Calculated properties

1. trigonal Eu2AtF3 (space group P-3m1, trigonal): r2SCAN+rVV10 formation energy -3.5 eV per atom
2. hexagonal NaPdAs (space group P6_3/mmc, hexagonal): DFT (r2SCAN) formation energy -0.4 eV per atom
3. orthorhombic YPd2 (space group Imma, orthorhombic): DFT (r2SCAN) formation energy -0.8 eV per atom
4. orthorhombic KBF2(OH)2 (space group Fdd2, orthorhombic): r2SCAN+rVV10 formation energy -2.3 eV per atom
5. tetragonal CaW2B2 (space group I4/mmm, tetragonal): DFT (PBE) formation energy 0.1 eV per atom
6. tetragonal CaTiFe3P3 (space group P4/nmm, tetragonal), NM calculation: r2SCAN+rVV10 formation energy -0.8 eV per atom
7. monoclinic Ca2CrRuO6 (space group P2_1/m, monoclinic): r2SCAN+U formation energy -2.5 eV per atom
8. cubic RbCdCl3: DFT (r2SCAN) formation energy -1.8 eV per atom [measured: RbCdCl3 (Pnma): formation enthalpy = -856.3 kJ/mol (by solution calorimetry)]